Computed values

## SrScAs (space group P4/nmm)
HSE results
calculated Eg: 0.00 eV

## NbAuLi (space group Cmme), at 9 GPa
HISS results
calculated Eg: 0.00 eV

## CuHg2GaSe4 (space group I-4), +1.5% shear strain between [110] and [001]
GGA-PBEsol results
calculated Eg: 0.00 eV

## cubic magnesium peroxide, -1.5% biaxial strain in the (001) plane, other dimensions held
r²SCAN results
calculated Eg: 4.77 eV
observed: MgO2 (Pa-3): optical gap = 4.41 eV (nanostructure, UV-Vis absorption)

## Fe7Pd (space group Im-3m)
PBEsol+SOC results
calculated Eg: 0.00 eV

## ordered Cd0.5Hg0.5Te (space group Pmn21), at 1 GPa
HISS results
calculated Eg: 1.07 eV

## Al2NP (space group Pmn21), -2% biaxial strain in the (001) plane
r2SCANh results
calculated Eg: 1.11 eV

## NiCuIn (space group Imma)
HISS results
calculated Eg: 0.00 eV

## YTeBr (space group Pmmn), +1% biaxial strain in the (001) plane
rVV10 results
calculated Eg: 1.27 eV

## LaZn2HgSi (space group Fmm2)
HSE results
calculated Eg: 0.00 eV

## CaCu2SiS4 (space group I-42m)
PBEsol+U+D4 results
calculated Eg: 2.20 eV

## Zr3Se2 (space group I4/mmm)
r2SCAN+D3(BJ) results
calculated Eg: 0.00 eV